Computed values

Formula	Symmetry	System	Theory	Result	observed
Li2Nb2O7Pb	I4/mmm, tetragonal	-	PBEsol	lattice constant a 3.960 Å; lattice constant c 17.98 Å; density 6.113 g/cm³; mean distance to the nearest neighbour 2.031 Å	-
B2 BeCo	-	-	PBEsol	lattice constant a 2.565 Å; density 6.682 g/cm³; mean distance to the nearest neighbour 2.222 Å	a = 2.62 Å (cP2), density = 6.307 g/cm³ (X-ray density)
Au4CdK2S4	Ibam, orthorhombic	(010) plane strained biaxially by +1.5%	PBE	lattice constant a 7.194 Å; lattice constant b 10.66 Å; lattice constant c 15.06 Å; density 6.363 g/cm³; mean distance to the nearest neighbour 2.537 Å; shortest distance from S to its first shell of neighbours 2.329 Å	Au4CdK2S4 (Ibam): a = 6.973, b = 10.568, c = 14.69 Å (diffraction, on the paper's own axes)
ZnIn2SiO6	R-3	+1% biaxial strain in the (0001) plane	PBE	lattice constant a 5.388 Å; lattice constant c 13.11 Å; density 6.334 g/cm³; mean distance to the nearest neighbour 1.922 Å; shortest distance from In to its first shell of neighbours 2.121 Å; longest distance from In to its first shell of neighbours 2.121 Å	-
AlInSb2	R3m, rhombohedral	uniaxially strained by -2% along [0001]	PBE	lattice constant a 4.561 Å; lattice constant c 21.82 Å; density 4.883 g/cm³; mean distance to the nearest neighbour 2.722 Å; shortest distance from Sb to its first shell of neighbours 2.663 Å; longest distance from Sb to its first shell of neighbours 2.839 Å	-
FeMnSeTe	Pmm2, orthorhombic	-	rev-vdW-DF2	lattice constant a 3.579 Å; lattice constant b 3.603 Å; lattice constant c 6.129 Å; density 6.667 g/cm³; mean distance to the nearest neighbour 2.435 Å	-
AlGaP2	R3m, rhombohedral	-	PBE	lattice constant a 3.893 Å; lattice constant c 19.07 Å; density 3.157 g/cm³; mean distance to the nearest neighbour 2.382 Å; shortest distance from Al to its first shell of neighbours 2.381 Å; longest distance from Al to its first shell of neighbours 2.382 Å	-
GeSi4Sn2	R3m, rhombohedral	(0001) plane strained biaxially by +0.5%	PBE	lattice constant a 4.123 Å; lattice constant c 71.59 Å; density 3.994 g/cm³; mean distance to the nearest neighbour 2.479 Å; shortest distance from Sn to its first shell of neighbours 2.565 Å; longest distance from Sn to its first shell of neighbours 2.758 Å	-
Bi4CaCd4Sr	P2/m, monoclinic	(001) plane strained biaxially by -1.5%	PBEsol	lattice constant a 7.602 Å; lattice constant b 4.733 Å; lattice constant c 8.379 Å; density 7.784 g/cm³; mean distance to the nearest neighbour 3.010 Å; shortest distance from Bi to its first shell of neighbours 2.929 Å	-
CdIn2Se4 (cadmium indium selenide)	C2, monoclinic	-	PBEsol	lattice constant a 8.271 Å; lattice constant b 11.54 Å; lattice constant c 5.851 Å; density 5.531 g/cm³; mean distance to the nearest neighbour 2.610 Å	CdIn2Se4 (tetragonal pseudocubic, P-42m): density = 5.54 g/cm³
BiO6Sr2Ta	P4/mmm, tetragonal	-	PBE	lattice constant a 4.275 Å; lattice constant c 8.559 Å; density 7.020 g/cm³; mean distance to the nearest neighbour 2.246 Å	-
Ge4ScV	F222, orthorhombic	-	PBE	lattice constant a 5.097 Å; lattice constant b 8.728 Å; lattice constant c 8.929 Å; density 6.462 g/cm³; mean distance to the nearest neighbour 2.670 Å; shortest distance from V to its first shell of neighbours 2.675 Å	-
CuAu-ordered Ga2AsP	P-4m2	-	PBE	lattice constant a 3.977 Å; lattice constant c 5.624 Å; density 4.580 g/cm³; mean distance to the nearest neighbour 2.421 Å	-
FeLa2O6Sc	R-3, rhombohedral	-	PBEsol	lattice constant a 5.562 Å; lattice constant c 13.23 Å; density 6.672 g/cm³; mean distance to the nearest neighbour 2.026 Å	-
Sr2HfTiO6	I4/m	-	PBEsol	lattice constant a 5.600 Å; lattice constant c 8.042 Å; density 6.552 g/cm³; mean distance to the nearest neighbour 2.098 Å; shortest distance from O to its first shell of neighbours 1.959 Å; longest distance from O to its first shell of neighbours 2.058 Å	-
zinc-blende manganese mononitride	-	-	PBEsol	lattice constant a 4.206 Å; density 6.153 g/cm³; mean distance to the nearest neighbour 1.821 Å; shortest distance from N to its first shell of neighbours 1.821 Å; longest distance from N to its first shell of neighbours 1.821 Å	-
WP2 (tungsten diphosphide)	C2/m, monoclinic	3 GPa	r²SCAN	lattice constant a 8.443 Å; lattice constant b 3.170 Å; lattice constant c 7.448 Å; density 9.389 g/cm³; mean distance to the nearest neighbour 2.373 Å; shortest distance from P to its first shell of neighbours 2.171 Å	WP2 (alpha, monoclinic OsGe2-type, C2/m): a = 8.49, b = 3.162, c = 7.456 Å (single crystal, single-crystal X-ray diffraction, on the paper's own axes); WP2 (α, C2/m) at ambient pressure: density = 9.3 g/cm³
AlB2N3	Cmc2_1, orthorhombic	-	r²SCAN	lattice constant a 2.723 Å; lattice constant b 14.61 Å; lattice constant c 4.362 Å; density 3.468 g/cm³; mean distance to the nearest neighbour 1.609 Å; shortest distance from B to its first shell of neighbours 1.559 Å	-
HfO2 (hafnium oxide)	Pca2_1, orthorhombic	(001) plane strained biaxially by -1%	PBE	lattice constant a 5.215 Å; lattice constant b 4.997 Å; lattice constant c 5.110 Å; density 10.50 g/cm³; mean distance to the nearest neighbour 2.061 Å; shortest distance from Hf to its first shell of neighbours 2.031 Å	unstrained HfO2 (phase not stated): density = 10.108 g/cm³ (X-ray diffraction)
Pb2CuHgO4	P4/mmm	-	PBE	lattice constant a 3.860 Å; lattice constant c 9.257 Å; density 8.938 g/cm³; mean distance to the nearest neighbour 2.130 Å	-
Co2O6S	P4_2/mnm, tetragonal	-	PBE+U	lattice constant a 4.365 Å; lattice constant c 8.613 Å	-
B5GaN5P	P3m1, trigonal	(0001) plane strained biaxially by -2.4%	PBE	lattice constant a 2.713 Å; lattice constant c 14.07 Å; density 4.161 g/cm³; mean distance to the nearest neighbour 1.615 Å; shortest distance from P to its first shell of neighbours 1.807 Å; longest distance from P to its first shell of neighbours 1.973 Å	-
Si2TaZr	Pmm2, orthorhombic	-	PBE	lattice constant a 3.740 Å; lattice constant b 3.809 Å; lattice constant c 4.761 Å; density 8.039 g/cm³; mean distance to the nearest neighbour 2.670 Å	-
K4MnZn3F12	R-3m	-	PBE+U	lattice constant a 5.969 Å; lattice constant c 30.00 Å	-